Simulation summary

Q: What does DFT (PBE) give for CaRu2ZrO6 in R32?
A: The density of states within about 0.2 eV of the Fermi level is 0.610 states/eV per atom, the spin polarisation near the Fermi level is -32.73 % and the largest spin moment on one atom is 0.582 μB.

Measurements on CoPd (alloy, Fm-3m) find an ordered moment of 2 μB (for Co, neutron diffuse scattering).
Q: What does DFT (PBEsol) give for CoPd in R-3m?
A: The density of states within about 0.2 eV of the Fermi level is 1.167 states/eV per atom, the mean Fermi velocity is 3.382 10⁵ m/s, the spin polarisation near the Fermi level is -75.19 % and the largest spin moment on one atom is 2.020 μB.

Task: estimate the r²SCAN+rVV10 result for ordered Sn0.4Ge0.2Si0.4 in Imm2.
Answer: density of states within about 0.2 eV of the Fermi level 0.040 states/eV per atom

Q: What does r2SCAN meta-GGA give for Ti2CoCu in P4/mmm?
A: The density of states within about 0.2 eV of the Fermi level is 1.084 states/eV per atom and the mean Fermi velocity is 2.617 10⁵ m/s.

Q: What does DFT (PBE) give for CsYNi4As4 in C2/m?
A: The density of states within about 0.2 eV of the Fermi level is 0.646 states/eV per atom.

Task: estimate the WC result for β-TiPt.
Answer: density of states within about 0.2 eV of the Fermi level 1.409 states/eV per atom and mean Fermi velocity 3.938 10⁵ m/s

Q: What does revPBE give for La2PdNiGa4 in Amm2?
A: The density of states within about 0.2 eV of the Fermi level is 0.685 states/eV per atom.

Task: estimate the DFT (PBE) result for MgFeO3 in R-3 (+4.5% (0001) biaxial strain, out-of-plane dimension fixed).
Answer: density of states within about 0.2 eV of the Fermi level 0.631 states/eV per atom, spin polarisation near the Fermi level -100 %, largest spin moment on one atom 1.748 μB, energy relative to the unstrained cell 47.20 meV/atom and mean in-plane stress, positive in tension 16.07 GPa

Task: estimate the DFT-LDA result for GeScGaS4 in R3m (on the lattice of GeScSbS4).
Answer: density of states within about 0.2 eV of the Fermi level 0.246 states/eV per atom

Q: What does r2SCAN meta-GGA give for PdCoSi4 in R-3m (under 1.5 GPa pressure)?
A: The density of states within about 0.2 eV of the Fermi level is 0.172 states/eV per atom.

Task: estimate the DFT (PBEsol) result for GeSn4 in R-3m (+2.4% uniaxial strain along [010], other dimensions held).
Answer: density of states within about 0.2 eV of the Fermi level 0.091 states/eV per atom

Q: What does DFT (PBE) give for Re2Si in I4/mmm?
A: The density of states within about 0.2 eV of the Fermi level is 0.409 states/eV per atom and the mean Fermi velocity is 6.489 10⁵ m/s.

Task: estimate the MS2 result for HfTi in Cmmm.
Answer: density of states within about 0.2 eV of the Fermi level 1.785 states/eV per atom

Q: What does DFT (PBE) give for B2 HfRu?
A: The density of states within about 0.2 eV of the Fermi level is 0.230 states/eV per atom, the mean Fermi velocity is 6.893 10⁵ m/s, the shear modulus (Hill average) is 97.94 GPa, the Young's modulus (Hill average) is 252.1 GPa, the elastic constant C11 is 374.5 GPa and the elastic constant C12 is 108.4 GPa.

Q: What does vdW-DF-cx give for zinc-blende WN?
A: The density of states within about 0.2 eV of the Fermi level is 0.927 states/eV per atom and the energy relative to the wurtzite structure is 317.0 meV/atom.

Task: estimate the revPBE result for BaZn in Pm-3m.
Answer: density of states within about 0.2 eV of the Fermi level 0.782 states/eV per atom and mean Fermi velocity 5.890 10⁵ m/s

Q: What does DFT-LDA give for Ag3Ni3Sn2 in P-4m2?
A: The density of states within about 0.2 eV of the Fermi level is 0.496 states/eV per atom.

Q: What does DFT-LDA give for TaMoSe4 in P-6m2?
A: The density of states within about 0.2 eV of the Fermi level is 0.443 states/eV per atom.

Q: What does DFT (PBEsol) give for Pt2GaSb in Pmn21?
A: The density of states within about 0.2 eV of the Fermi level is 0.257 states/eV per atom.

Task: estimate the DFT (PBE) result for CsCl-type RuSi in Pm-3m.
Answer: density of states within about 0.2 eV of the Fermi level 0.127 states/eV per atom

Q: What does DFT (PBEsol) give for Si3C2Ge in Imm2 (-1.6% uniaxial strain along [100])?
A: The density of states within about 0.2 eV of the Fermi level is 0.131 states/eV per atom and the uniaxial stress, positive in tension is -0.084 GPa.

Q: What does PBE+D3(BJ) give for NbTi2Se6 in C2/m?
A: The density of states within about 0.2 eV of the Fermi level is 0.451 states/eV per atom.

Task: estimate the LDA+SOC result for Na3Au in Fm-3m.
Answer: density of states within about 0.2 eV of the Fermi level 0.286 states/eV per atom and mean Fermi velocity 7.780 10⁵ m/s

Task: estimate the rSCAN result for Sn2GeC in P3m1.
Answer: density of states within about 0.2 eV of the Fermi level 0.172 states/eV per atom